Computed values

Task: estimate the DFT (PBEsol) result for monoclinic IrNiPt2Si4 (space group Pm).
Answer: shortest distance from Pt to its first shell of neighbours 2.405 Å and longest distance from Pt to its first shell of neighbours 2.901 Å

As measured, MgSiN2 (Pna21) has a smallest direct gap of 6.35 eV (film, optical transmittance).
Q: What does GW (G0W0@PBE) give for MgSiN2 (space group P3m1)?
A: The calculated smallest direct gap is 3.009 eV.

Task: estimate the DFT (PBE) result for CoNiCu2 (space group Pmm2) (+2% uniaxial strain along [100], other dimensions held).
Answer: density of states within about 0.2 eV of the Fermi level 0.927 states/eV per atom, spin polarisation near the Fermi level -57.57 %, largest spin moment on one atom 1.805 μB and energy relative to the unstrained cell 2.809 meV/atom

Task: estimate the DFT (PBEsol) result for tetragonal HfO6Sr2Zr (space group I4/m) (+1.6% (001) biaxial strain, out-of-plane dimension fixed).
Answer: energy relative to the unstrained cell 6.973 meV/atom and mean in-plane stress, positive in tension 5.246 GPa